DFT results

| Crystal | Space group | Case | Functional | Calculated lowest direct band-gap energy E_dir [eV] | experimental value |
|---|---|---|---|---|---|
| InGa3Al2N6 | C222 | -1% biaxial strain in the (001) plane | GW (G₀W₀@PBEsol) | 2.984 | - |
| Sr2CaGa2As4 | C2/m | - | rMGGAC | 0.668 | - |
| KNbO3 | Amm2 | - | PBEsol | 2.769 | - |
| InSe | P63mc | - | SCAN | 0.708 | InSe (rhombohedral, R3m): smallest direct gap = 1.35 eV |
| Cs3SO4Br | P-43m | - | MGGAC | 4.645 | - |
| BiAlTe | Pnma | cell parameters taken from InBiTe | M06-2X | 3.150 | - |
| La5AgS8 | I-4 | +0.8% biaxial strain in the (100) plane | r2SCAN0 | 3.724 | - |
| Al3Ga2InN6 | P3m1 | (0001) plane strained biaxially by -0.75% | MS2 | 1.219 | - |
| Al4GaInSb4P2 | Cm | - | r2SCAN | 0.401 | - |
| KCsI2O6 | Pm | - | PBEsol | 2.363 | - |
| ZnNa2Br4 | Cmmm | (001) plane strained biaxially by -1% | HSEsol | 4.410 | - |
| BaSbO3 | C2/m | - | HSE06 | 2.720 | BaSbO3 (breathing-distorted cubic perovskite, Fm-3m): smallest direct gap = 2.54 eV (powder, 300 K, diffuse reflectance spectroscopy) |
| SnMgCl6 | P312 | - | r2SCAN | 2.410 | - |
| C6H5I2N | P2_12_12_1 | (010) plane strained biaxially by +1% | HSEsol+SOC | 3.744 | - |
| PtN2 | Pa-3 | +1.6% biaxial strain in the (001) plane | r2SCAN | 1.511 | - |
| ordered Mo0.25W0.75Te2 | Imm2 | (010) plane strained biaxially by +2% | LDA | 0.769 | - |